Calculated properties

formula, space group, case, functional, result, lab value
CoAs2, P21/c, +1% uniaxial strain along [010], r2SCAN, "min. optical phonon freq. at Γ (imag. as negative) 105.6 cm⁻¹; κ_l,avg (300 K) 25.11 W/m·K; mean phonon thermal conductivity κ_ph at 300 K, excluding phonon-isotope scattering 25.11 W/m·K", "unstrained CoAs2 (P21/c): thermal conductivity = 11.7 W/(m K) (polycrystal, 300 K, total thermal conductivity)"
Pb3Sn3S2Se4, P-3m1, +0.75% strain applied along the [1-100] axis, PBEsol, min. optical phonon freq. at Γ (imag. as negative) 31.06 cm⁻¹, -
phi-AgIn2, -, biaxially strained by -1% in the (001) plane, PET-MAD-S 1.6 (machine-learned potential), min. optical phonon freq. at Γ (imag. as negative) 38.84 cm⁻¹, -
SrCu, Cmcm, -, BEEF-vdW, min. optical phonon freq. at Γ (imag. as negative) 87.41 cm⁻¹, -
Ca2AgCd, Fm-3m, -, LDA, min. optical phonon freq. at Γ (imag. as negative) 80.08 cm⁻¹, -
NaTbO2, I4_1/amd, -, PBEsol, min. optical phonon freq. at Γ (imag. as negative) 78.33 cm⁻¹, -
Mg2Ti2Pd, I4/mmm, -, HSE06, min. optical phonon freq. at Γ (imag. as negative) 95.84 cm⁻¹, -
L12 TiPt3, -, -, LDA, min. optical phonon freq. at Γ (imag. as negative) 106.7 cm⁻¹, -